w-BN (P63mc), +2% biaxial strain in the (10-10) plane, other dimensions held / HSE06@PBE / computed band gap 6.6 eV; vs lab value: unstrained BN (hexagonal, P63/mmc): band gap 5.95 eV (single crystal, direct)
WSe2 (R3m), on the lattice of WS2 / r2SCAN+rVV10 / computed band gap 0.9 eV; vs lab value: unstrained WSe2 (2H, P63/mmc): band gap 1.3 eV (time-resolved ARPES)
ZnIn2O4 (Fd-3m), on the lattice of ZnGa2O4 / HSE06@PBE / computed band gap 4.0 eV
hexagonal diamond Si (P63/mmc) / rSCAN / computed band gap 0.6 eV; vs lab value: band gap 1.2 eV (4-layer polytype, optical transmission)
AlBN2 (P-4m2) / HSE06@PBE / computed band gap 4.0 eV
ZnO (F-43m), +2.25% biaxial strain in the (001) plane, other dimensions held / GW (G₀W₀@PBE) / computed band gap 1.6 eV; vs lab value: unstrained ZnO (zinc blende, F-43m): band gap 3.27 eV
Ga4As3Sb (I-42m), on the lattice of In4As3Sb / PBEsol / computed band gap 0.0 eV; vs lab value: GaAs0.75Sb0.25 (alloy, F-43m): band gap 1.08 eV (film, 300 K, photoemission)
TaNbMoC2 (R3m) / vdW-DF-cx / computed band gap 0.0 eV